Simulation summary

compound & symmetry & method & result & lab value \\
\hline
AlCo2Si & Fm-3m & r2SCAN, at 300 K with vibrations & vibrationally corrected r²SCAN volume at 300 K 10.92 Å3/atom & - \\
VBiCa2O6 & Cmc21 & DFT-r2SCAN & εs 12.3 & static permittivity 11.9 (by microwave resonance, on a polycrystal) \\
RhCaH2 & P4/mmm & DFT-PBEsol & logarithmically averaged phonon energy ħω_log 35.4 meV; twice the first moment of the Eliashberg function α²F(ω) 1062 meV² & - \\
InRb2BrCl2 & Immm & DFT-HSE06 & computed lowest direct bandgap 3.80 eV & - \\
Ruddlesden–Popper TiYNaO4 & P-421m & DFT-r2SCAN & formation energy -3.26 eV/atom & - \\
Ag2Sc & I4/mmm & DFT-PBEsol & density 8.01 g cm⁻³; Fermi-level density of states 0.39 per eV per atom & - \\
Re3BeAlSi4 & Cm & DFT-r2SCAN & mean atomic volume 12.7 Å3/atom & - \\
SrLi4P2 & R-3m & DFT-HSE06 & computed lowest direct bandgap 2.47 eV & - \\